Computed values

1. CO2 (Pbcn), at 1.5 GPa: DFT (LDA) atomic volume 11.0 Å3/atom [experiment: CO2 (Pa-3) at ambient pressure: volume = 14.82 Å³/atom (150 K, diffraction)]
2. Hg2Cd6S7Se (P3m1), -1% biaxial strain in the (11-20) plane: DFT-HSE06 atomic volume 25.9 Å3/atom
3. V₂Mo₅ (C2/m): DFT-r2SCAN atomic volume 14.9 Å3/atom
4. V₃Te₂Se₂ (C2/m), AFM, alternating (010) planes: DFT-PBEsol atomic volume 19.1 Å3/atom
5. C₄H₈I₄Sn (P-42₁c), at 4.5 GPa: HSE06+D3(BJ) atomic volume 14.8 Å3/atom [experiment: C4H8I4Sn (P-421c) at ambient pressure: volume = 19.25 Å³/atom (298 K, diffraction)]
6. Zr₂Ti₂Ag (Cmmm): PET-OMat-S (machine-learned potential) atomic volume 19.7 Å3/atom
7. MgPt₄Zn₃ (I4/mmm), biaxial ε∥ = +2.4%, (100) plane: DFT-r2SCAN atomic volume 14.8 Å3/atom
8. InBiSe₂ (C2/m): PET-MAD-S 1.6 (machine-learned potential) atomic volume 30.7 Å3/atom
9. TaTi4S6Se4 (P3m1): rev-vdW-DF2 atomic volume 19.9 Å3/atom
10. KNaSrCaI₆ (R3), ε_[11-20] = +2%, uniaxial: SevenNet-l3i5 (machine-learned potential) atomic volume 45.3 Å3/atom
11. SnIBr₂ (C2/m), biaxial ε∥ = -1%, (001) plane: rev-vdW-DF2 atomic volume 41.7 Å3/atom
12. Y5O7 (C2/m): HISS atomic volume 13.5 Å3/atom
13. Zr₆Co₄AgAu (I4/mmm): EAM (force field) atomic volume 17.7 Å3/atom
14. NaGe₆ (Cmcm): HISS atomic volume 21.9 Å3/atom
15. Pd2Pt2Al (I4/mmm), +2% uniaxial strain along [100]: DFT-PBEsol atomic volume 14.5 Å3/atom
16. LiIrSi₂O₆ (R3): DFT-r2SCAN atomic volume 8.6 Å3/atom
17. Cd2Hg4S3Se3 (Cm), -1.6% biaxial strain in the (100) plane: DFT-PBEsol atomic volume 26.7 Å3/atom
18. Cs₂KSnOF₅ (I4mm): DFT-HSE06 atomic volume 20.2 Å3/atom
19. AgInTeSe (Pc), P1 atomic arrangement with 50% mixed pairs: DFT-PBEsol atomic volume 30.1 Å3/atom
20. Hf4TiSSe9 (P3m1): rVV10 atomic volume 24.8 Å3/atom
21. MgIrAgIn (P-42m): MACE-MPA-0 (machine-learned potential) atomic volume 17.4 Å3/atom
22. Pb₄SnSTe₄ (R-3m): PET-OMAD-S (machine-learned potential) atomic volume 31.3 Å3/atom
23. wurtzite LiBr (P6₃mc): DFT-PBEsol atomic volume 24.5 Å3/atom [experiment: LiBr (Fm-3m): volume = 20.81 Å³/atom (diffraction)]
24. HfZr₄In (Cmmm): DFT-r2SCAN atomic volume 22.6 Å3/atom